manganese(II) chromate (MnCrO4) (Cmmm)
functional: r²SCAN+U
remark: the magnetic order is undecided
largest atomic magnetic moment: 2.66 μ_B
μ_0M_s: 1.03 T
energy advantage of parallel spin alignment over the best alternative arrangement: 0.0 meV per magnetic atom
expt.: Mn0.5Cr0.5O2 (alloy, orthorhombically distorted rutile, CaCl2 type, Pnnm): saturation moment per atom = 0.107 μB

BN2S2OF7 (P21/m)
functional: r²SCAN+D4
theoretical band gap Eg: 6.23 eV

PbTiSiO5 (C2/c)
functional: HSE06
theoretical Eg (direct): 3.25 eV

CsTlF4 (P21/c)
functional: HSE06
theoretical Eg (direct): 4.88 eV

CaN (C2/m)
functional: HSE06
theoretical Eg (direct): 1.30 eV
ρ_calc: 2.53 g/cm3

Y2MgGe2 (P4/mbm)
functional: r²SCAN
V/N: 22.4 Å³/atom

Mg3PoSe2 (I-4m2)
functional: HSE06
theoretical band gap Eg: 2.05 eV

dolomite-type SrMg(CO3)2
functional: HSE06
theoretical Eg (direct): 7.33 eV
ρ_calc: 3.33 g/cm3
decomposition energy ΔEd (compound minus competing phases): 3 meV per atom

PdGa2S4 (Imma)
functional: HSE06
theoretical Eg (direct): 0.56 eV

Cs3AuCl2 (P4/mmm)
functional: HSE06 under pressure (with r²SCAN's cells and pressures)
HSE06 band gap volume deformation potential: -0.48 eV
HSE06 minimum direct gap deformation potential dE_g^dir/d ln V: 0.50 eV

NaMnF4 (Cmm2)
functional: r²SCAN+U
theoretical band gap Eg: 1.40 eV

RbV2O5 (P1)
functional: r²SCAN+U
E_form: -2.39 eV atom⁻¹

rhombohedral lanthanum cobaltate
functional: HSE06
bulk modulus calculated with the HSE06 hybrid functional: 208 GPa
shear modulus calculated with the HSE06 hybrid functional: 103 GPa
HSE06 Young's modulus: 265 GPa
expt.: bulk modulus = 150 GPa (high-pressure synchrotron X-ray powder diffraction), Young's modulus = 83 GPa (ceramic)

Lu2MgS4 (Fd-3m)
functional: r²SCAN
theoretical Eg (direct): 2.33 eV

PtBrCl (R-3m)
functional: r²SCAN+rVV10
E_form: -0.42 eV atom⁻¹

beta-lithium alanate
functional: GGA-PBE
net spin moment: 0.00 Bohr magnetons per atom

Na3MgMnO5 (Cm)
functional: r²SCAN
theoretical band gap Eg: 0.20 eV

wolframite-type scandium orthotantalate (P2/c)
functional: HSE06
E_form: -3.34 eV atom⁻¹

LiCdI3 (R3m)
functional: r²SCAN+rVV10
theoretical smallest direct bandgap minus fundamental bandgap of an isolated layer: 0.28 eV
IP of the freestanding monolayer: 6.42 eV
vacuum level offset ΔE_vac between the two sides of an isolated layer: 1.56 eV
theoretical bulk-to-monolayer band-gap widening: -0.28 eV
isolated-layer net areal moment density m/A: 0 μB per nm²

Li2BO2 (C2/m)
functional: HSE06
V/N: 10.0 Å³/atom

cubic cadmium peroxide (Pa-3)
functional: r²SCAN+rVV10
net spin moment: 0.00 Bohr magnetons per atom

Ac2NiCoO6 (I4/m)
functional: r²SCAN+U
largest atomic magnetic moment: 2.77 μ_B
μ_0M_s: 0.48 T

ThTaO4Cl (P-1)
functional: r²SCAN
net spin moment: 0.00 Bohr magnetons per atom

ZrTiCo2 (Fm-3m)
functional: GGA-PBE
theoretical band gap Eg: 0.00 eV

Pb3ZrTi2O9 (Pmm2)
functional: HSE06
theoretical Eg (direct): 3.62 eV

LiMnF4 (C2/m)
functional: r²SCAN+rVV10
net spin moment: 0.00 Bohr magnetons per atom

ThTaN2 (Pnma)
functional: r²SCAN
V/N: 13.8 Å³/atom

Cr4Sb3AsO16 (Immm)
functional: r²SCAN+U
V/N: 10.5 Å³/atom

Fe3ZnH (Pm-3m)
functional: r²SCAN
ρ_calc: 7.85 g/cm3
decomposition energy ΔEd (compound minus competing phases): -14 meV per atom
cohesive energy: 3.58 eV atom⁻¹
DOS at the Fermi level: 0.36 per eV per atom

K2LiScF6 (Fm-3m)
functional: GGA-PBE
V/N: 14.2 Å³/atom

Mn2GeTcO6 (R3)
functional: r²SCAN+U
net spin moment: 0.70 Bohr magnetons per atom

arsenious oxide (As2O3) (Fdd2)
functional: r²SCAN+D4
E_form: -1.24 eV atom⁻¹
expt.: As2O3 (monoclinic, P21/c): formation enthalpy = -1.356 eV/atom (298 K)